Al2CuIr (P4/mmm, no. 123) was studied in PET-OMAD-S (machine-learned potential) (remark: without LO-TO splitting), where its ω_max(Γ) equals 392 cm^-1.

Within PBEsol, NbTiHf2N4 (I-4m2, no. 119) (remark: without LO-TO splitting) is found to have an ω_max(Γ) of 577 cm^-1.

zinc-blende LiI (F-43m, no. 216) was studied in LDA (remark: without LO-TO splitting), where its ω_max(Γ) equals 293 cm^-1. Experimentally, LiI (Fm-3m) has a highest zone-centre phonon of 144 cm⁻¹ (film, far-infrared transmission).

Within PBEsol, YScGaN3 (P3m1) (remark: without LO-TO splitting) is found to have an ω_max(Γ) of 613 cm^-1.

alpha-MgH2 (P42/mnm, no. 136) was studied in LDA (remark: without LO-TO splitting), where its ω_max(Γ) equals 1504 cm^-1.

Within PBEsol, rock-salt NaI (at 1.5 gigapascals) (remark: without LO-TO splitting) is found to have an ω_max(Γ) of 146 cm^-1. In experiments on NaI (Fm-3m), the highest zone-centre phonon is 115 cm⁻¹ (film, far-infrared transmission).

CuIr (P-6m2, no. 187) was studied in r2SCAN (remark: without LO-TO splitting), where its ω_max(Γ) equals 244 cm^-1.

Pt5InP (P4/mmm) was studied in PBEsol (remark: without LO-TO splitting), where its ω_max(Γ) equals 351 cm^-1.